TiVGe in P4/nmm by DFT (r2SCAN) -> DOS near EF (about ±0.2 eV) 0.527 states/eV per atom, unscreened plasma energy averaged over polarisation directions 3.836 eV, intraband plasma frequency ωp (E ∥ ab) 4.252 eV, ωp ∥ c 2.826 eV, orientation-averaged ρλ product 13.59 10⁻¹⁶ Ω m², basal-plane ρλ 11.65 10⁻¹⁶ Ω m²
SrC2 in C2/m by AFQMC -> cohesive energy 5.732 eV/atom
Sr2Fe2OS2Cl2 in I4/mmm, uniaxial strain ∥ [001]: +2% by DFT (r2SCAN) -> length of lattice vector a 4.223 Å, length of lattice vector c 19.81 Å, D_calc 4.117 g/cm³, avg. NN distance rNN 2.574 Å, shortest S nearest-neighbour distance 2.670 Å, longest S–neighbour distance in the first coordination sphere 2.670 Å
Ca3GeO5 in P-43m by r2SCAN+D3(BJ)-ATM -> lowest zone-center optical phonon frequency (negative if imaginary) 150.4 cm-1, mean electronic dielectric constant ε∞ 3.308, polarization-averaged long-wavelength refractive index 1.819, double refraction (ne − no) 0.000
ordered Hg0.25Cd0.75S0.75Se0.25 in R3m by DFT (PBEsol) (remark: without LO-TO splitting) -> top zone-centre optical mode 289 cm-1
TaNb2Pd3 in P4/mmm by DFT (r2SCAN) -> ab-plane electron-phonon resistivity at 300 K 16.99 μΩ-cm, ρph(300 K) along c 15.46 μΩ-cm, electron-phonon interaction constant lambda 0.557, electron mean free path at 300 K 4.976 nm
Y2Zr3Zn2 in R3m by DFT (PBEsol) (remark: doubtful: the average over energy may be far from the value at the Fermi level itself, and can even change the other way) -> DOS near EF (about ±0.2 eV) 0.579 states/eV per atom
Mg5ZnO6 in P4/mmm, under 4.5 GPa pressure by DFT (PBEsol) -> volume 9 Å^3/atom
ordered GaP0.25As0.75 in Pm by r2SCAN0 -> computed Eg 2.4 eV; vs lab value: GaP0.25As0.75 (alloy, F-43m): band gap = 1.72 eV (film, photoluminescence)
Ba2RuSnO6 in P4/mmm by DFT (r2SCAN) (remark: doubtful; without LO-TO splitting) -> top zone-centre optical mode 690 cm-1
HfSe in P-6m2 by DFT (PBEsol) -> E_form -1.3 eV/atom
MnCo5Pt2 in I4/mmm by hybrid DFT (HSE06) -> volume 13 Å^3/atom
YTiN in P4/nmm by DFT (r2SCAN) -> D_calc 5.188 g/cm³, avg. NN distance rNN 2.148 Å, length of lattice vector a 3.456 Å, length of lattice vector c 8.083 Å, mean distance between the nitrogen site and the 6 closest atoms 2.372 Å
TeSePtS6 in Cm by rev-vdW-DF2 -> E_form -0.1 eV/atom
alpha-PbO2-type GeO2 in Pbcn, -1.5% biaxial strain in the (001) plane by LAK -> elastic strain energy 7.394 meV/atom, mean in-plane stress σ∥ (positive = tensile) -7.590 GPa
Hf2ZrAg in P4/mmm, on the lattice of Hf2NbAg by DFT-LDA -> DOS near EF (about ±0.2 eV) 1.186 states/eV per atom, average band velocity magnitude at EF 3.529 10⁵ m/s
W3Rh2Pt in P4/mmm by hybrid DFT (HSE06) -> computed Eg 0.0 eV
AuSn2Sb in R-3m by DFT (PBEsol) (remark: without LO-TO splitting) -> top zone-centre optical mode 121 cm-1
Mg2CuAgAl2 in C2/m by HISS -> volume 17 Å^3/atom
rutile IrO2, -3.6% biaxial strain parallel to (110), zero out-of-plane strain by mBEEF -> DOS near EF (about ±0.2 eV) 0.432 states/eV per atom
ordered W0.5Mo0.5Rh in P4/mmm by PET-OMAD-S (machine-learned potential) -> C44 170.0 GPa, Poisson's ratio (Hill) 0.274, polycrystalline longitudinal sound velocity 5.682 km/s, polycrystalline shear wave velocity 3.172 km/s, Debye temperature from elastic wave velocities 432.7 K
Cu2TiF6 in P-31m by DFT (PBEsol) -> E_form -2.3 eV/atom
SnPb3 in P-4m2 by DFT (PBEsol) -> DOS near EF (about ±0.4 eV) 0.260 states/eV per atom, ω_max(Γ) of the simulation cell 138.6 cm-1, mixing energy relative to Sn and Pb in the Fd-3m structure 18.42 meV/atom
LaSbO4 in I4_1/a by MACE-MPA-0 (machine-learned potential) (remark: without LO-TO splitting) -> top zone-centre optical mode 696 cm-1